PSSe2Zn [P-1, No. 2] by MACE-MPA-0+D3(BJ) (machine-learned potential) => lowest q = 0 optical phonon frequency ν_opt (minus sign if imaginary) 52.95 1/cm
GeO6PbSc2 [R3, No. 146] by MACE-MPA-0 (machine-learned potential) => lowest q = 0 optical phonon frequency ν_opt (minus sign if imaginary) 77.36 1/cm
strontium zincate [R-3m, No. 166] by HSE06 => lowest q = 0 optical phonon frequency ν_opt (minus sign if imaginary) 115.1 1/cm
chalcostibite CuSbS2 [Pnma] by PBEsol => lowest q = 0 optical phonon frequency ν_opt (minus sign if imaginary) 30.82 1/cm, average κL at 300 K 3.180 W/(m K), orientation-averaged phonon thermal conductivity at 300 K for isotopically pure material 3.192 W/(m K); vs lab value: thermal conductivity = 1.5 W/(m K) (300 K)
C3Si2Ta [P3m1, No. 156], uniaxial [0001] strain of +2% by HSE06 => lowest q = 0 optical phonon frequency ν_opt (minus sign if imaginary) 63.31 1/cm
B3N2P [C222, No. 21] by r2SCAN => lowest q = 0 optical phonon frequency ν_opt (minus sign if imaginary) 369.9 1/cm, average κL at 300 K 83.63 W/(m K), orientation-averaged phonon thermal conductivity at 300 K for isotopically pure material 88.58 W/(m K)
Ca3Ga2O6 [I4/mmm, No. 139] by r2SCAN => lowest q = 0 optical phonon frequency ν_opt (minus sign if imaginary) 90.16 1/cm, average high-frequency dielectric constant 3.718, long-wavelength index of refraction (isotropic average) 1.928, Δn (ne − no) -0.046
PtSSe3Zr [P3m1, No. 156] by rVV10 => lowest q = 0 optical phonon frequency ν_opt (minus sign if imaginary) 27.56 1/cm
wurtzite boron monophosphide, uniaxial [0001] strain of +0.8% by PBEsol => lowest q = 0 optical phonon frequency ν_opt (minus sign if imaginary) 211.8 1/cm, average κL at 300 K 427.4 W/(m K), phonon thermal conductivity κph in the plane normal to c at 300 K 460.6 W/(m K), c-axis lattice thermal conductivity at 300 K 361.1 W/(m K), orientation-averaged phonon thermal conductivity at 300 K for isotopically pure material 467.7 W/(m K); vs lab value: unstrained BP (F-43m): thermal conductivity = 350 W/(m K) (300 K); unstrained BP (cubic, F-43m): thermal conductivity = 500 W/(m K) (298 K)
Be3SeTe3Zn [Pm, No. 6], -1% biaxial strain parallel to (100) by PET-OMAD-S (machine-learned potential) => lowest q = 0 optical phonon frequency ν_opt (minus sign if imaginary) 53.06 1/cm
NiAs-type AlAs [P63/mmc], +1.2% biaxial strain in the (0001) plane by PBEsol => lowest q = 0 optical phonon frequency ν_opt (minus sign if imaginary) 159.7 1/cm
FeNbTi2V2 [C2/m, No. 12] by r2SCAN => lowest q = 0 optical phonon frequency ν_opt (minus sign if imaginary) 126.1 1/cm
Ba2CuGe6Pt [Amm2, No. 38] by r2SCAN => lowest q = 0 optical phonon frequency ν_opt (minus sign if imaginary) 78.32 1/cm
C2N2NiSSe [Cm, No. 8], uniaxial [010] strain of +1.5% by r2SCAN+rVV10 => lowest q = 0 optical phonon frequency ν_opt (minus sign if imaginary) 113.4 1/cm
Au2CuGa3Sn3Zr3 [P-1, No. 2], (010) plane strained biaxially by -3%, remaining dimensions unchanged by PET-MAD-S 1.6 (machine-learned potential) => lowest q = 0 optical phonon frequency ν_opt (minus sign if imaginary) 46.48 1/cm
La8AgAuAl2 [I4/mmm], +3% shear strain between [100] and [001] by PBEsol => lowest q = 0 optical phonon frequency ν_opt (minus sign if imaginary) 37.32 1/cm